Calculated properties

## tetradymite-type Sb2SeTe2 (space group R-3m), under +5.4% shear between [1-100] and [0001]
r²SCAN+D3(BJ) results
remark: doubtful: the gap is so narrow that the bands may be crossed or inverted
calculated bandgap: 0.14 eV
observed: unstrained Sb2SeTe2 (R-3m): band gap = 0.34 eV (296 K, optical transmission)